compound, space group, case, method, volume [Å³ per atom], expt.
CsAgCuTaTe4, No. 40, -, r²SCAN, 35.3, -
PbBi2Te2Se2, No. 62, -, HSE06+D3, 28.9, -
TlInF6, No. 148, -, r²SCAN, 15.2, -
NaCl-type TbAs, -, -, r²SCAN, 24.8, volume = 24.73 Å³/atom (diffraction)
LuScAl6, No. 225, -, r²SCAN, 17.5, -
KTe2O6, R-3m, -, r²SCAN, 15.3, KTe2O6 (C2/m): volume = 14.34 Å³/atom (diffraction)
MgZrTiB6, No. 183, -, r²SCAN, 9.5, -
YThB5, P-1, no spin, r²SCAN, 13.2, -
Ba2TiO4, No. 42, -, GGA-PBEsol, 15.0, Ba2TiO4 (P21/c): volume = 17.61 Å³/atom (diffraction)
MgAlSbTe, No. 31, -, r²SCAN+rVV10, 31.2, -
LuPd3Se4, No. 223, -, r²SCAN, 21.1, -
Li4Ti4Ni5Ge5, No. 82, -, r²SCAN+rVV10, 13.2, -
Cs4TlZr7Ti4Nb7O42, No. 1, -, HSE, 17.3, -
Tl6WO12, No. 148, -, r²SCAN, 13.6, -
Al3VO6, No. 146, -, r²SCAN+U, 8.9, -
PrPaNi2In, Cmmm, -, r²SCAN, 20.7, -